DFT results

MoAg in Cmmm, +1% uniaxial strain along [001] by GGA-PBE (remark: without LO-TO splitting) => highest zone-center phonon frequency 193 cm-1
trigonal Hg4SSe2Te in P3m1 by r²SCAN (remark: without LO-TO splitting) => highest zone-center phonon frequency 241 cm-1
rock-salt GeC by DFT-LDA (remark: without LO-TO splitting) => highest zone-center phonon frequency 194 cm-1
hexagonal lanthanum silver oxide (LaAgO2) in P63/mmc, at 10 GPa by GGA-PBE (remark: without LO-TO splitting) => highest zone-center phonon frequency 668 cm-1
trigonal Hf2ZrC2N in P3m1 by PET-OMat-S (machine-learned potential) (remark: without LO-TO splitting) => highest zone-center phonon frequency 630 cm-1
hexagonal intermetallic IrPtAu2 in P-6m2 by MACE-MPA-0 (machine-learned potential) (remark: without LO-TO splitting) => highest zone-center phonon frequency 131 cm-1
monoclinic Na2Co3P2Cl2 in C2/c by PET-OMat-S (machine-learned potential) (remark: without LO-TO splitting) => highest zone-center phonon frequency 439 cm-1
B2 MgSc by r²SCAN+rVV10 (remark: without LO-TO splitting) => highest zone-center phonon frequency 272 cm-1
tetragonal In4P2AsSb in P-42m by MACE-MPA-0+D3(BJ) (machine-learned potential) (remark: without LO-TO splitting) => highest zone-center phonon frequency 303 cm-1
Al2AsP in P3m1 by GFN1-xTB (tight binding) (remark: without LO-TO splitting) => highest zone-center phonon frequency 389 cm-1
tetragonal BaTiO3, +3% biaxial strain in the (110) plane by MACE-MPA-0+D3(BJ) (machine-learned potential) (remark: without LO-TO splitting) => highest zone-center phonon frequency 568 cm-1; vs measured: unstrained BaTiO3 (P4mm): highest zone-centre phonon 515 cm⁻¹ (single crystal, Raman)
MoRu2Al in Fm-3m by SevenNet-l3i5 (machine-learned potential) (remark: without LO-TO splitting) => highest zone-center phonon frequency 285 cm-1
NaTl-type LiZn in Fd-3m by DFT-LDA (remark: without LO-TO splitting) => highest zone-center phonon frequency 473 cm-1
wurtzite MgS in P63mc by PET-OMat-S (machine-learned potential) (remark: without LO-TO splitting) => highest zone-center phonon frequency 326 cm-1; vs measured: MgS (Fm-3m): highest zone-centre phonon 240 cm⁻¹ (infrared spectroscopy)
Mg7La in P4/mmm, +2% biaxial strain in the (001) plane, other dimensions held by GGA-PBEsol (remark: without LO-TO splitting) => highest zone-center phonon frequency 226 cm-1
hexagonal intermetallic CoFe in P-6m2, -1% biaxial strain in the (0001) plane by SevenNet-l3i5 (machine-learned potential) (remark: without LO-TO splitting) => highest zone-center phonon frequency 296 cm-1